[rVV10] 2H-molybdenum diselenide: computed smallest valence-to-conduction band separation at the same k-point = 1.30 eV; vs experimental value: smallest direct gap 1.57 eV (300 K, A exciton transition energy, exciton binding not added)
[DFT-HSE06] rock-salt strontium sulphide, using the r2SCAN-rVV10 relaxed structure: computed smallest valence-to-conduction band separation at the same k-point = 3.97 eV; vs experimental value: smallest direct gap 4.83 eV (NaCl type, single crystal, 2 K, direct gap at X point)
[revPBE+D3] Ba(IO3)2·H2O (No. 15): computed smallest valence-to-conduction band separation at the same k-point = 3.74 eV
[B3LYP] zircon-type lutetium orthophosphate (No. 141): computed smallest valence-to-conduction band separation at the same k-point = 8.15 eV; vs experimental value: band gap 8.3 eV
[DFT-PBE] RuSe2 (ruthenium diselenide) (No. 205): computed smallest valence-to-conduction band separation at the same k-point = 0.61 eV
[HSE06, corrected for spin-orbit coupling] langbeinite thallium cadmium sulfate: computed smallest valence-to-conduction band separation at the same k-point = 5.82 eV
[r²SCANh] orthorhombic LaGaO3 (Pnma), on the r2SCAN structure: computed smallest valence-to-conduction band separation at the same k-point = 5.40 eV; vs experimental value: band gap 4.4 eV (orthorhombic perovskite)
[optB88-vdW] KSi2P3 (No. 15): computed smallest valence-to-conduction band separation at the same k-point = 1.17 eV
[DFT-HSE06] PbCl2-type barium iodide: computed smallest valence-to-conduction band separation at the same k-point = 4.43 eV
[HISS] CsCl-type cesium iodide, using the r2SCAN-rVV10 relaxed structure: computed smallest valence-to-conduction band separation at the same k-point = 5.44 eV; vs experimental value: band gap 6.2 eV
[HSEsol] ferruccite (sodium fluoroborate) (No. 63): computed smallest valence-to-conduction band separation at the same k-point = 10.65 eV
[r²SCAN0] orthorhombic silicon phosphide, using the r2SCAN-rVV10 relaxed structure: computed smallest valence-to-conduction band separation at the same k-point = 2.80 eV; vs experimental value: band gap 1.71 eV
[LAK] In(OH)3 (indium(III) hydroxide) (No. 148), r2SCAN-optimized structure: computed smallest valence-to-conduction band separation at the same k-point = 3.83 eV; vs experimental value: In(OH)3 (Im-3): band gap 5.15 eV
[r²SCANh] Li2ZnSnSe4 (Pc), on the r2SCAN structure: computed smallest valence-to-conduction band separation at the same k-point = 2.62 eV; vs experimental value: band gap 2.0 eV (monoclinic)
[HSE06+D3] Mg7Si4O14(OH)2 (No. 5): computed smallest valence-to-conduction band separation at the same k-point = 6.65 eV
[LC-ωPBE] cubic gallium antimonide, using the r2SCAN-rVV10 relaxed structure: computed smallest valence-to-conduction band separation at the same k-point = 4.98 eV; vs experimental value: band gap 0.81 eV (zincblende, 4 K)
[an optimally tuned hybrid with spin-orbit coupling] NaYTe4O10 (No. 133), r2SCAN-optimized structure: computed smallest valence-to-conduction band separation at the same k-point = 5.38 eV
[HISS] wurtzite zinc sulphide, r2SCAN-optimized structure: computed smallest valence-to-conduction band separation at the same k-point = 3.99 eV; vs experimental value: band gap 3.91 eV (2H, 2 K, gap at Gamma)
[r²SCANh] rock-salt yttrium mononitride (No. 225): computed smallest valence-to-conduction band separation at the same k-point = 1.56 eV; vs experimental value: smallest direct gap 1.45 eV (powder, optical absorption edge)
[CAM-B3LYP] 2-manganese tetraphosphide, r2SCAN-optimized structure: computed smallest valence-to-conduction band separation at the same k-point = 4.54 eV; vs experimental value: MnP4 (monoclinic 8-layer (8L), C2/c): band gap 0.28 eV (single crystal, thermal gap, twice the resistivity activation energy, resistivity vs temperature)
[G₀W₀@PBE] defect chalcopyrite HgIn2Te4, using the r2SCAN-rVV10 relaxed structure: computed smallest valence-to-conduction band separation at the same k-point = 1.23 eV; vs experimental value: band gap 0.86 eV (defect chalcopyrite, 298 K, structure assignment uncertain)
[r²SCANh] Mn4Nb2O9 (No. 165): computed smallest valence-to-conduction band separation at the same k-point = 3.10 eV
[r²SCAN0] Eu2ZnGe2OS6 (No. 113): computed smallest valence-to-conduction band separation at the same k-point = 3.13 eV; vs experimental value: band gap 2.35 eV (powder, diffuse reflectance)
[HSEsol] rock-salt VN (Fm-3m): computed smallest valence-to-conduction band separation at the same k-point = 1.18 eV